MoSTe, two-dimensional crystal by LDA (VWN) => electron band mass 0.67 m₀
Co3Ru3WTa (P4mm) by PBEsol+SOC => N(E) within ~0.2 eV of EF 0.896 states/eV per atom
GaScYN3 (P3m1) by optB88-vdW => electron band mass 0.39 m₀
tetragonal rutile VO2 by PET-OMat-S (machine-learned potential) (remark: doubtful: it relaxed to a cell whose proportions differ from the given one's by over 8%) => wavenumber of the lowest-lying optical phonon at the Brillouin zone centre (negative if imaginary) 171.2 cm-1
Y2InN3 (P-3m1), on the lattice of Sc2InN3 by PET-OMat-S (machine-learned potential) => single-crystal elastic constant C44 151.6 GPa, VRH Poisson's ratio 0.304, polycrystalline longitudinal elastic wave velocity vl 7.881 km s⁻¹, transverse elastic wave velocity in the polycrystal 4.181 km s⁻¹, θD^el 607.2 K
Al2Ga2GeO8 (Cm), biaxially strained by -0.8% in the (001) plane by PBE => calculated band gap 2.8 eV
PdSe (P6_3/mmc) by PBE => crystal density 8.213 g/cm³, ⟨dNN⟩ 2.661 Å, a-axis lattice constant 3.873 Å, lattice parameter c 5.770 Å, shortest Pd nearest-neighbor distance 2.661 Å [observed: PdSe (P42/m): density 7.8 g/cm³]
C54 TiGe2 (Fddd) by optB86b-vdW => formation energy -0.5 eV atom⁻¹
Hf3Mg2Ba3As10 (Amm2) by revPBE => N(E) within ~0.4 eV of EF 0.324 states/eV per atom
AlLiPBr (P6_3mc) by PBEsol => N(E) within ~0.2 eV of EF 0.303 states/eV per atom
InMn2BiO6 (R3) by PBE => calculated band gap 0.0 eV
MgPbSeTe (P3m1) by MACE-MPA-0 (machine-learned potential) => mean atomic volume 36 Å^3/atom
YLuAl2O6 (P-3m1) by PBEsol => calculated band gap 3.5 eV
L10 PtNi by PBE => crystal density 15.73 g/cm³, ⟨dNN⟩ 2.642 Å, a-axis lattice constant 2.719 Å, lattice parameter c 3.624 Å, shortest Pt nearest-neighbor distance 2.642 Å
Hg4SSeTe2 (P-42m) by PBEsol+D3(BJ) => calculated band gap 0.0 eV
Li (Im-3m) by PBE => N(E) within ~0.2 eV of EF 0.480 states/eV per atom, average band velocity magnitude at EF 8.394 10⁵ m/s, polycrystalline shear modulus in the Voigt-Reuss-Hill approximation 4.32 GPa, E_Hill 11.75 GPa, single-crystal elastic constant C11 15.09 GPa, single-crystal elastic constant C12 13.57 GPa [observed: shear modulus 4.2 GPa (β (bcc, A2)), Young's modulus 11.5 GPa (bcc), C11 13.5 GPa (bcc, 298 K), C12 11.4 GPa (bcc, 298 K)]
BaLa2TiO6 (R32), at 4 GPa by PET-MAD-S 1.6+D3(BJ) (machine-learned potential) => mean atomic volume 17 Å^3/atom
Pb2SbNbO6 (Amm2), +1% biaxial strain in the (010) plane by PBE => calculated band gap 1.8 eV
AlGa2InO6 (Cm), 3 GPa by HSE06@PBE => calculated minimum vertical band gap 3.491 eV
BiSbS3 (R3m) by r2SCAN+rVV10 => formation energy -0.4 eV atom⁻¹
cubic FeBaO3 (Pm-3m), without spin polarization by PBEsol => a-axis lattice constant 3.859 Å, crystal density 6.968 g/cm³, ⟨dNN⟩ 2.089 Å [observed: FeBaO3 (cubic perovskite, Pm-3m): a = 3.97 Å (powder); FeBaO3 (perovskite type): density 6.303 g/cm³ (X-ray cell volume)]
MoTiN (P2_1/c) by PET-OMAD-S (machine-learned potential) => bulk modulus 214 GPa
zincblende SiGe (F-43m) by SCAN => electron band mass 0.27 m₀
HP3-SiS2, biaxially strained by +0.8% in the (001) plane by WC => calculated band gap 2.9 eV